First-principles data

cubic LuS in Fm-3m, keeping the ScS lattice by DFT-PBEsol → average nearest-neighbor distance 2.573 Å, average of the 6 shortest interatomic distances from the Lu site 2.573 Å
Ag by DFT-PBE → mean atomic volume 18 Å³/atom [measured: volume = 16.87 Å³/atom (diffraction)]
B1 SrTe by DFT-PBEsol → Voigt–Reuss–Hill shear modulus 21.93 GPa, modulus of elasticity (Hill average) 54.62 GPa, c<sub>11</sub> 86.63 GPa, c<sub>12</sub> 10.35 GPa, c<sub>44</sub> 14.87 GPa
tetragonal GaB<sub>2</sub>N<sub>2</sub>P in I-4m2, under biaxial strain of +2.4% in the (001) plane by DFT (LDA) → mean atomic volume 10 Å³/atom
tetragonal Ru<sub>3</sub>Mo in P4/mmm, keeping the W<sub>3</sub>Mo lattice by DFT-PBE (remark: doubtful) → ⟨v<sub>F</sub>⟩ 2.703 10⁵ m/s
β-cristobalite SiO<sub>2</sub> in I-42d by PBEsol+D3 (remark: doubtful: it relaxed to a cell whose proportions differ from the given one's by over 8%) → effective mass of electrons 0.82 mₑ [measured: SiO2 (amorphous): electron mass = 0.5 m_e (film, tunnelling effective mass, thermally grown thin oxide, Fowler-Nordheim tunnelling)]
trigonal TiSiC<sub>2</sub> in P3m1, uniaxial strain ∥ [11-20]: +2.25% by DFT-PBEsol → Poisson's ratio (Voigt–Reuss–Hill average) 0.302, longitudinal sound velocity v<sub>l</sub> (polycrystalline) 8.676 km s⁻¹, S-wave velocity of the polycrystalline material 4.621 km s⁻¹, elastic-constant Debye temperature T<sub>D</sub> 680.5 K
trigonal InGaAlN<sub>3</sub> in P3m1 by PBEsol on HSE06 bands + spin-orbit coupling → 300 K electron mobility averaged over x, y and z 1194 cm²/Vs, basal-plane electron mobility at 300 K 1110 cm²/Vs, mobility of electrons parallel to the c axis at T = 300 K 1362 cm²/Vs, average electron mobility μ<sub>e</sub> parallel to the strain plane at 300 K 1110 cm²/Vs, electron mobility μ<sub>⊥</sub> (perpendicular to the strained plane, T = 300 K) 1362 cm²/Vs, hole mobility μ<sub>h</sub> at 300 K (averaged over directions) 29.25 cm²/Vs
tetragonal ordered Hf<sub>0.5</sub>Ti<sub>0.5</sub>B in P4/mmm, keeping the HfTiC<sub>2</sub> lattice by DFT-PBEsol → electrical resistivity at 300 K 8 uOhm cm
Cu3Au-type HfRh<sub>3</sub>, -3.6% (001) biaxial strain, out-of-plane dimension fixed by DFT-r2SCAN → in-plane ρλ product 6.876 10⁻¹⁶ Ω m², ρλ along the c-axis 7.337 10⁻¹⁶ Ω m², strain energy 72.90 meV/atom, half-trace of the in-plane stress tensor (compression negative) -23.75 GPa
zinc blende ZnS by rSCAN → harmonic mean of the directional hole effective masses 0.398 mₑ [measured: hole mass = 0.59 m_e (zincblende, 300 K)]
NaCl-type LaP by DFT (LDA) → mean atomic volume 26 Å³/atom [measured: volume = 27.18 Å³/atom (diffraction)]
tetragonal NbRh<sub>2</sub>Al in P4/mmm by DFT (LDA) → frequency of the lowest Γ-point optical mode (negative values denote imaginary frequencies) 134.6 cm-1
cubic BeTe in F-43m, uniaxial strain ∥ [111]: +0.5% by CHGNet 0.3.0+D3(BJ) (machine-learned potential) → mean atomic volume 22 Å³/atom
layered alpha-LiAlO<sub>2</sub> by DFT-r2SCAN → calculated energy gap 7.4 eV
rhombohedral AlBP<sub>2</sub> in R3m by DFT-PBE → mean atomic volume 16 Å³/atom